DFT results

tetragonal BaCa2PAs (P4mm, tetragonal) | DFT (PBEsol) | computed band gap 1.65 eV
trigonal Cs3AgMoWO8 (P3m1, trigonal) | HSE06 hybrid DFT | computed band gap 5.51 eV
tetragonal Hf2ZrAg (P4/mmm, tetragonal), constrained to the Hf2NbAg lattice | HISS (remark: doubtful: it relaxed to a cell whose proportions differ from the given one's by over 8%) | computed band gap 0.00 eV
rhombohedral BeMg3STe3 (R3m, rhombohedral) | DFT (PBEsol) | computed band gap 1.81 eV
tetragonal VIrAl2 (P4/mmm, tetragonal) | LDA (VWN) | computed band gap 0.00 eV
tetragonal InGa2AlSb4 (P-42m, tetragonal), under biaxial strain of +1% in the (001) plane | DFT-LDA (remark: doubtful: the result may owe much to the strain of another method's geometry) | computed band gap 0.00 eV
tetragonal Cu2InGaTe4 (I-42m, tetragonal), under biaxial strain of +1.5% in the (001) plane | r2SCAN0 | computed band gap 1.43 eV [expt.: Cu2InGaTe4 (alloy, I-42d): band gap 1.27 eV (film, optical absorption)]
orthorhombic SrCaHgF6 (Imm2, orthorhombic) | HSE06 hybrid DFT | computed band gap 5.06 eV
tetragonal HfTiNbCu (P4mm, tetragonal), constrained to the HfTiNbAu lattice | HSE06 hybrid DFT | computed band gap 0.00 eV
ZrTiSb (P4/nmm) | HSE06 hybrid DFT | computed band gap 0.00 eV
monoclinic BaHBrCl (Pm, monoclinic), under biaxial strain of +0.5% in the (001) plane | WC | computed band gap 5.24 eV
tetragonal ZrPtCoZn (I-4m2, tetragonal) | HSEsol | computed band gap 0.00 eV
hexagonal Hf2SiO (P63/mmc, hexagonal) | HSE12s+SOC | computed band gap 0.00 eV
trigonal Ga2AlP3 (P3m1, trigonal), under biaxial strain of -1% in the (0001) plane | HSE06 hybrid DFT | computed band gap 2.18 eV
tetragonal magnesium selenide (P42/mnm, tetragonal) | GW (G₀W₀@r2SCAN) | computed band gap 4.47 eV [expt.: MgSe (zincblende, F-43m): band gap 4.0 eV]
hexagonal BaCuAs (P-6m2, hexagonal) | HSE06 hybrid DFT | computed band gap 0.64 eV
orthorhombic ScInO3 (Pna21, orthorhombic) | HSE06 hybrid DFT | computed band gap 4.26 eV
tetragonal CsRbHgO2 (I4mm, tetragonal) | B3LYP | computed band gap 3.83 eV
monoclinic La2GaSbTe6 (Cm, monoclinic) | r2SCAN+D3(BJ)-ATM | computed band gap 0.23 eV
tetragonal ZnBAlS4 (I-4, tetragonal) | HISS | computed band gap 4.52 eV
hexagonal NiCo2SiGe (P-6m2, hexagonal), at p = 6 GPa | DFT-LDA | computed band gap 0.00 eV
trigonal ZrHf2SSe5 (P3m1, trigonal), at p = 1.5 GPa | DSH | computed band gap 1.02 eV
hexagonal NbTiCN (P-6m2, hexagonal) | HSE12s | computed band gap 0.00 eV
monoclinic SbP5 (Cm, monoclinic) | r2SCAN+D3(BJ) | computed band gap 0.41 eV